DFT results

Calculations on Sr6SnPbNF (F-43m, no. 216) with PBEsol+D3(BJ) yield a volume per atom of 26.5 Å3/atom.
With HSE06+D3(BJ), we obtain for Nb2S (P4/nmm, no. 129) (+2% uniaxial strain along [110]) a volume per atom of 16.0 Å3/atom.
Calculations on NaNbS3 (R-3, no. 148) with AM05 yield a volume per atom of 22.7 Å3/atom.
Calculations on In3BAl2Sb6 (Pmm2) with HSE06 yield a volume per atom of 29.8 Å3/atom.
With r2SCAN+SOC, we obtain for TiMoGe4 (C2/m) a volume per atom of 15.5 Å3/atom.
With LDA, we obtain for ordered CdS0.25Se0.75 (Pm, no. 6) (-0.8% biaxial strain in the (001) plane) a volume per atom of 26.3 Å3/atom.
Calculations on CdZn3S4 (Amm2) with LDA yield a volume per atom of 19.9 Å3/atom.
With r2SCAN+SOC, we obtain for TiNb2WN4 (Pmm2, no. 25) a volume per atom of 10.2 Å3/atom.
With r2SCAN, we obtain for CoAsS (Pca21, no. 29) a volume per atom of 14.3 Å3/atom. In experiments on it, the volume is 14.49 Å³/atom (diffraction).
With OFR2, we obtain for AlZrCN (R3m, no. 160) a volume per atom of 10.9 Å3/atom.
With BEEF-vdW, we obtain for Pt2SiGe2 (Cm, no. 8) a volume per atom of 19.2 Å3/atom.
Calculations on Y2GeO5 (Cmc21) (+2% biaxial strain in the (001) plane) with r2SCAN yield a volume per atom of 13.8 Å3/atom. When unstrained Y2GeO5 (C2/c) is measured, the volume is 14.09 Å³/atom (300 K, diffraction).
With HSE06, we obtain for TaAg2Al3 (P4mm) a volume per atom of 16.7 Å3/atom.
With r2SCAN-L, we obtain for CoV (Pm-3m) a volume per atom of 12.1 Å3/atom.
Calculations on KCuH2 (I-42d, no. 122) with HSE06 yield a volume per atom of 13.7 Å3/atom.
Calculations on Ti2VSi2 (P4/mbm) with r2SCAN yield a volume per atom of 14.4 Å3/atom.
Calculations on RuCoNiAl3 (P3m1, no. 156) with r2SCAN yield a volume per atom of 12.1 Å3/atom.
With LDA, we obtain for Ni2Al (Cmc21, no. 36) a volume per atom of 11.2 Å3/atom.
With HSE06, we obtain for ZrMoSi (Fmmm, no. 69) a volume per atom of 16.1 Å3/atom.
With PBEsol, we obtain for W2Al (I4/mcm, no. 140) a volume per atom of 15.1 Å3/atom.
Calculations on ordered Ge0.75Si0.25 (P-6m2, no. 187) with r2SCAN yield a volume per atom of 22.0 Å3/atom.
Calculations on Mg5OSe4 (I-4m2, no. 119) with r2SCAN yield a volume per atom of 22.0 Å3/atom.
With AM05+SOC, we obtain for ScIr2In (Fm-3m, no. 225) a volume per atom of 16.2 Å3/atom.
With PBEsol+D3, we obtain for CaOCl (C2/m, no. 12) a volume per atom of 18.4 Å3/atom.